orthorhombic Ta4MoCN4 (Amm2, orthorhombic) | r²SCAN+rVV10 | formation energy from the elements: -1.2 eV per atom
monoclinic GeAs | r²SCAN+D4 | formation energy from the elements: 0.1 eV per atom
trigonal BaHg2As2 (P-3m1, trigonal) | r²SCAN | formation energy from the elements: -0.6 eV per atom
orthorhombic WIrB (Pnma, orthorhombic) | r²SCAN | formation energy from the elements: -0.2 eV per atom
tetragonal BeP3 (I-42d, tetragonal) | r²SCAN | formation energy from the elements: 0.0 eV per atom
monoclinic PbZrF8 (Pc, monoclinic) | r²SCAN | formation energy from the elements: -3.0 eV per atom
trigonal NiPtAl3 (P3m1, trigonal) | r²SCAN | formation energy from the elements: -0.8 eV per atom
monoclinic CaPrMn2O6 (P2_1/m, monoclinic) | r²SCAN | formation energy from the elements: -2.8 eV per atom
OsO2 (P21/c) | GGA-PBEsol | formation energy from the elements: -1.0 eV per atom [experiment: OsO2 (P42/mnm): formation enthalpy -294.7 kJ/mol (298 K, Kubaschewski thermochemical tables)]
monoclinic Li10Zn7Pb3 (C2, monoclinic) | r²SCAN | formation energy from the elements: -0.3 eV per atom
BeMoO4 (I-4) | r²SCAN | formation energy from the elements: -2.4 eV per atom
triclinic Lu2NbO5(OH) (P1, triclinic) | r²SCAN | formation energy from the elements: -3.1 eV per atom